| compound | space group | system | theory | result | experiment |
|---|---|---|---|---|---|
| monoclinic Co₅Ga | C2/m, No. 12 | (001) surface | r²SCAN | workfunction 4.44 eV | - |
| Li3Ga2 | R-3m | (0001) surface | r²SCAN | γ_surf 0.66 J m⁻² | - |
| orthorhombic Ga₂AlN₃ | Imm2, No. 44 | - | HSE06 | calculated E_g (direct) 3.77 eV; calculated band-gap energy (incl. SOC) 3.77 eV; volumetric mass density 5.23 g/cm^3; energy relative to competing phases 15 meV per atom | Ga2AlN3 (alloy, P63mc): band gap = 4.09 eV (film, photoluminescence peak) |
| ZrNiSi2 | Cmcm | - | r²SCAN | α_V/3 at 300 K (r2SCAN, full QHA) 8.7 ppm/°C; degree of cancellation of the positive thermal expansivity contribution by negative-γ phonon modes at T = 300 K (r2SCAN meta-GGA) 0.00 % | - |
| cubic MgIr₇ | Fm3̄m, No. 225 | (111) surface | r²SCAN | H₂O adsorption energy using the regularized-restored SCAN (r²SCAN) functional -0.77 eV; NH₃ adsorption energy using the regularized-restored SCAN (r²SCAN) functional -1.18 eV; E_ads(H₂O) − E_ads(NH₃) (r2SCAN) 0.411 eV | - |
| tetragonal TaPd₆Pt | I4/mmm, No. 139 | (001) surface | RPA, on RPBE's structures | adsorption energy ΔE_ads of H at the random-phase approximation (RPA) level -0.41 eV; RPA adsorption energy of CO -1.46 eV; ΔE_H* − ΔE_CO* at the RPA level 1.05 eV | - |
| trigonal BaBi₂O₆ | P3̄1m, No. 162 | neutral missing Bi atom (VBi) | r2SCANh | change in total cell magnetization due to one vacancy 1 Bohr magnetons | - |
| trigonal InSnSb | P3m1, No. 156 | - | r2SCAN+rVV10 | K_0 43 GPa | - |